C4H3N2O3PZn (P21/c): theory against experiment

### Volume
| source | value | notes |
|---|---|---|
| r2SCAN+rVV10 | 10.48 Å³/atom | calculated |
| lab | 11.05 Å³/atom | 293 K, diffraction |